Calculated properties

Compound & Space group & Case & Functional & Remark & Result & experiment \\
\hline
SrZrO3 & R-3c & - & rigid-ion Morse (force field) & - & mean atomic volume 14.1 Å³ per atom & SrZrO3 (Pnma): volume 13.79 Å³/atom (diffraction) \\
LaCaNi4In2 & P-6m2 & - & LDA & - & DOS within ~0.2 eV of E_F 0.621 states/eV per atom & - \\
ZrAs & R3m & - & PBEsol & - & E_f -1.19 eV atom⁻¹ & - \\
AuAlSe2 & R-3m & - & HSE03+SOC & - & calculated lowest direct band-gap energy E_dir 2.213 eV & - \\
Ba2LuSbO6 & Fm-3m & - & PBEsol & - & E_f -2.82 eV atom⁻¹ & - \\
La3PS2 & Immm & - & PBEsol & - & calculated band gap 0.00 eV & - \\
GaAl2As3 & P63mc & - & r2SCAN-L & - & mean atomic volume 22.9 Å³ per atom & - \\
FrRuF6 & R-3m & - & PBEsol & - & arithmetic mean of the Voigt and Reuss shear moduli 5.08 GPa; E_VRH 13.41 GPa; elastic stiffness constant C11 22.71 GPa; elastic stiffness constant C12 9.41 GPa; elastic stiffness constant C13 5.36 GPa; elastic stiffness constant C33 25.99 GPa & - \\
PbBi2S4 & R-3m & at the lattice parameters of CaBi2S4 & HSE06 & - & calculated lowest direct band-gap energy E_dir 1.224 eV & - \\
Sc3Bi2Se & Immm & - & HSEsol & - & mean atomic volume 23.9 Å³ per atom & - \\
LaLuV2O8 & I-4m2 & +1% isotropic strain within the (001) plane & PBEsol & - & mean atomic volume 14.0 Å³ per atom & - \\
BiSbTe2S & P2/m & - & HSE06+D3(BJ) & doubtful: the gap is so narrow that the bands may be inverted & direction-averaged hole mass m_h (harmonic mean) 0.064 m0 & - \\